DFT (PBE) predicts that Nb₂AlC MAX phase has a volume per atom of 14.6 Å³ per atom.
PW91 predicts that NaNCO (R3m) has a volume per atom of 14.9 Å³ per atom. In experiments on it, the volume is 13.93 Å³/atom (diffraction).
DFT (PBE) predicts that B2 ZrRu (Pm3̄m) has a N(E) within ~0.2 eV of EF of 0.298 states/eV per atom, a mean Fermi velocity ⟨vF⟩ of 6.376 10⁵ m/s, a Drude plasma energy ħω_p averaged over directions of 4.974 eV and a product of resistivity and electron mean free path, averaged over directions of 15.62 10⁻¹⁶ Ω m².
DFT (PBEsol) gives MgCdSe₂ (R3̄m) a Voigt–Reuss–Hill shear modulus of 36.21 GPa, an isotropic Young's modulus in the Voigt–Reuss–Hill (VRH) scheme of 92.22 GPa, a c11 of 117.5 GPa, a c12 of 41.18 GPa and a c13 of 45.10 GPa.
DFT (PBE) predicts that CaPd₂Si₂ (I4/mmm) has a N(E) within ~0.2 eV of EF of 0.521 states/eV per atom.
DFT (PBEsol) predicts that cubic Rb₂S has a me* of 0.34 m_0.
MS2 predicts that NaH (Fm-3m) has a computed band-gap energy of 4.32 eV.
r²SCAN+D3(BJ) gives GaAlN₂ (P3m1) (+2.4% (0001) biaxial strain) a computed minimum direct energy gap of 3.148 eV.
vdW-DF-cx predicts that CuIr (P6̄m2) has a bulk modulus B0 of 252 GPa.
DFT (PBEsol) predicts that GaAlP₂ (P3m1) has an elastic-constant Debye temperature TD of 465.8 K.
DFT (PBE) predicts that hexagonal Na3Sb (P63/mmc) has a me* of 0.07 m_0.
PET-OMAD-S (machine-learned potential) gives Mg₃NF₃ (Pm3̄m) (+1.2% (111) biaxial strain) a volume per atom of 10.9 Å³ per atom. In the lab, unstrained Mg3NF3 (Pm-3m) shows a volume of 10.71 Å³/atom (diffraction).
DFT (PBE) gives TaNbN (P4/nmm) a N(E) within ~0.2 eV of EF of 0.549 states/eV per atom.
DFT (PBEsol) predicts that Ag₂CuAl (I4̄m2) has a ρλ product along [001] of 11.53 10⁻¹⁶ Ω m².
DFT (PBE) predicts that YZnSn (P6₃/mmc) has a N(E) within ~0.2 eV of EF of 0.448 states/eV per atom.
DFT (PBE) gives Cu₃Al (Pm3̄n) a computed band-gap energy of 0.00 eV.
r²SCAN+D3(BJ) predicts that zinc-blende GaAs (F-43m) (-3% biaxial strain in the (001) plane) has an energy difference ΔE with respect to the unstrained lattice of 17.33 meV per atom and a mean biaxial stress (tension positive) of -4.251 GPa.
DFT (PBE) gives Ti2SnC MAX phase (P63/mmc) a N(E) within ~0.2 eV of EF of 0.437 states/eV per atom.
BLYP gives MoAg₂ (Immm) a magnetic moment of 0.23 μ_B/atom.
DFT (PBEsol) gives MgZnO₂ (P6̄m2) (-1% [11̄00] uniaxial strain) a Voigt–Reuss–Hill shear modulus of 51.54 GPa, an isotropic Young's modulus in the Voigt–Reuss–Hill (VRH) scheme of 138.2 GPa, an energy difference ΔE with respect to the unstrained lattice of 0.390 meV per atom, a uniaxial stress (tension positive) of -0.890 GPa and a Poisson's ratio from the Hill-averaged bulk and shear moduli of 0.341.
PBE+D3 gives CuAu-ordered Ga₂PAs (+2.25% (001) biaxial strain) an energy difference ΔE with respect to the unstrained lattice of 7.859 meV per atom and a mean biaxial stress (tension positive) of 2.492 GPa.
EAM (force field) predicts that CoCuAl2 (Fm-3m) (remark: without LO-TO splitting) has a highest Γ-point phonon frequency of 274 cm⁻¹.
DFT (PBEsol) predicts that NiAs-type NiTe (P63/mmc) (remark: doubtful) has a mean Fermi velocity ⟨vF⟩ of 5.313 10⁵ m/s.
PW91 gives L12 YIn₃ a N(E) within ~0.2 eV of EF of 0.441 states/eV per atom and a mean Fermi velocity ⟨vF⟩ of 7.259 10⁵ m/s.